Simulation summary

A15 Nb<sub>3</sub>Te, Mn-for-Nb substitution (Mn<sub>Nb</sub>), 1 in 24
functional: GGA-PBEsol
electronic DOS in a window of about ±0.4 eV centered on the Fermi energy: 0.569 states/eV per atom
degree of spin polarisation around E<sub>F</sub>: 5.00 %
net spin magnetic moment per cell: 1.845 μB
maximum site-projected spin moment: 2.170 μB

AuNiRhZn<sub>3</sub>Zr<sub>3</sub> (No. 143), neutral Au-on-Zr antisite defect (Au<sub>Zr</sub>), 27-atom cell
functional: r²SCAN
average nearest-neighbor outward relaxation at the defect site: -0.019 Å
maximum atomic displacement in the host lattice: 0.217 Å

BaGaO<sub>8</sub>P<sub>2</sub> (No. 12), Se-for-P substitution (Se<sub>P</sub>), 1 in 8
functional: r²SCAN
remark: doubtful: the average over energy may be far from the value at the Fermi level itself, and can even change the other way
electronic DOS in a window of about ±0.4 eV centered on the Fermi energy: 0.601 states/eV per atom

AlPb<sub>2</sub>Zr<sub>5</sub> (No. 140)
functional: MACE-MPA-0 (machine-learned potential)
Hill shear modulus: 46.69 GPa
VRH Young's modulus: 120.9 GPa
elastic stiffness c11: 184.1 GPa
elastic stiffness c12: 82.24 GPa
elastic stiffness c13: 54.82 GPa
elastic stiffness c33: 145.1 GPa

GeSi<sub>10</sub>Sn (No. 156), As-for-Si substitution (As<sub>Si</sub>) (site 9 of 10), 1 in 40
functional: SevenNet-l3i5 (machine-learned potential)
substitution energy E<sub>sub</sub>: 0.48 eV

Fe<sub>4</sub>GaZn (No. 12), (010) slab, 6.0 Å film
functional: GGA-PBEsol
surface formation energy: 2.30 J m-2

ordered In<sub>0.2</sub>Ga<sub>0.2</sub>Al<sub>0.6</sub>P (No. 160), (11-20) slab, 3.9 Å film
functional: GGA-PBEsol
calculated band gap: 2.01 eV

Ti2Pt3Cu3 (R32), (10-10) surface, 6.1 Å film
functional: HSE
remark: doubtful: it includes the strain energy of another functional's geometry
surface formation energy: 1.94 J m-2

ordered SrZn<sub>2</sub>Ge<sub>0.5</sub>Si<sub>1.5</sub> (No. 115), neutral O interstitial defect (O<sub>i</sub>), 30-atom cell, from the pure elements
functional: GGA-PBEsol
formation energy: -2.99 eV

AlGaSe<sub>3</sub> (No. 36), 2D sheet, 3 layers
functional: TASK
calculated band gap: 3.05 eV

Ir<sub>2</sub>NpSi<sub>2</sub> (No. 129), (100) slab, 6.1 Å film
functional: GGA-PBEsol
remark: not the ground state
net magnetic moment μ: 0.79 μB/atom

B<sub>4</sub>HfTa (No. 191), (11-20) slab, 7.8 Å film
functional: r²SCAN+SOC
electronic DOS in a window of about ±0.2 eV centered on the Fermi energy: 0.199 states/eV per atom

Mo2Pt4Ni3 (C2/m)
functional: rMS-RPBEl
electronic DOS in a window of about ±0.4 eV centered on the Fermi energy: 0.673 states/eV per atom

FePtSc<sub>2</sub> (No. 123), (110) slab, 6.7 Å film
functional: r²SCAN
mean distance to the closest neighbouring atom: 2.722 Å
vertical distance between the film's topmost and bottommost nuclei: 4.729 Å
minimum nearest-neighbour distance: 2.674 Å

Na<sub>6</sub>P<sub>4</sub>W (No. 186), S-for-P substitution (S<sub>P</sub>) (7-fold site), 1 in 16
functional: r²SCAN+D3(BJ)-ATM
remark: doubtful: it includes the strain energy of another functional's geometry
substitution energy E<sub>sub</sub>: -0.90 eV

AgSbSe (Pnma), (010) surface, 4.3 Å film
functional: MS-B86bl
calculated minimum vertical band gap: 0.473 eV

ordered K<sub>0.5</sub>Rb<sub>1.5</sub>NaIrBr<sub>6</sub> (No. 8)
functional: r²SCAN
remark: doubtful: it includes the strain energy of another functional's geometry
Rb<sub>2</sub>NaIrBr<sub>6</sub>–K<sub>2</sub>NaIrBr<sub>6</sub> mixing energy (P-3m1 endmembers as reference): 0.105 meV atom⁻¹

RuTi<sub>2</sub>Zn (No. 123), neutral Zn monovacancy (V<sub>Zn</sub>), 32-atom cell, from the pure elements
functional: GGA-PBEsol
formation energy: 1.94 eV

chalcopyrite AgGaTe<sub>2</sub>, Li-for-Ga substitution (Li<sub>Ga</sub>), 1 in 8
functional: GGA-PBEsol
substitution energy E<sub>sub</sub>: 0.18 eV

BaGeNi<sub>2</sub> (No. 194)
functional: GGA-PBEsol
softest optical mode frequency at q = 0 (negative if unstable): 32.82 1/cm

ordered ZnSn<sub>0.5</sub>Si<sub>0.5</sub>As<sub>2</sub> (No. 121)
functional: r²SCAN
orientationally averaged effective hole mass (harmonic average): 0.107 m₀

Au<sub>4</sub>InSb<sub>2</sub>Sn (No. 139), Ag-for-Au substitution (Ag<sub>Au</sub>) (next to 2 In, 2 Sb and 2 Sn), 1 in 16
functional: r²SCAN
unit-cell parameter a: 5.680 Å
length of lattice vector c: 11.47 Å
mean dopant–neighbour distance over the 6 closest atoms: 2.894 Å
volume change per atom: 0.159 %

InSb3S6 (P21/m), sheet, 1 layer
functional: HISS+SOC
E<sub>vac</sub> − E<sub>VBM</sub>: 6.43 eV

Cu3V2O8 (P21/c), Bi substituting for Cu (site 1 of 2), 1 in 6
functional: HSE
remark: not the ground state; doubtful
calculated largest gap near E<sub>F</sub>: 2.212 eV
measured: undoped Cu3V2O8 (P-1): band gap = 2.18 eV (powder, diffuse reflectance)

CuInSn<sub>2</sub> (No. 123)
functional: PET-OMat-S (machine-learned potential)
softest optical mode frequency at q = 0 (negative if unstable): 35.19 1/cm

NbPdSi (No. 62), (010) slab, 9.4 Å film
functional: r²SCAN+D3(BJ)-ATM
surface formation energy: 2.73 J m-2

Br<sub>2</sub>Cl<sub>9</sub>Ru<sub>4</sub>Se (No. 1), middle pair
functional: rev-vdW-DF2
remark: doubtful: it includes the strain energy of another functional's geometry
energy of the pair relative to the two isolated defects: -0.036 eV

CaMn4Al8 (Immm), neutral Ca-on-Al antisite (12-fold site), 26-atom cell
functional: r²SCAN
electronic DOS in a window of about ±0.4 eV centered on the Fermi energy: 0.538 states/eV per atom
degree of spin polarisation around E<sub>F</sub>: -27.73 %
net spin magnetic moment per cell: 19.98 μB
maximum site-projected spin moment: 2.788 μB

CmAs (No. 225), (001) slab, 8.7 Å film
functional: HISS
electronic DOS in a window of about ±0.2 eV centered on the Fermi energy: 0.061 states/eV per atom
degree of spin polarisation around E<sub>F</sub>: 95.92 %
maximum site-projected spin moment: 6.839 μB

AuBa<sub>2</sub>N<sub>2</sub> (No. 15), (010) slab, 6.4 Å film
functional: r²SCAN
electronic DOS in a window of about ±0.2 eV centered on the Fermi energy: 0.671 states/eV per atom

CeTiGe (I4/mmm), (100) surface, 4.0 Å film
functional: PBEsol+SOC
calculated band gap: 0.00 eV
measured: bulk CeTiGe (P4/nmm): band gap = 0 eV (a metal, no gap)

PdTe<sub>4</sub>V, Fe-for-vanadium substitution (Fe<sub>V</sub>) in a sheet, 1 in 6
functional: HSE
remark: doubtful
net spin magnetic moment per cell: 7.108 μB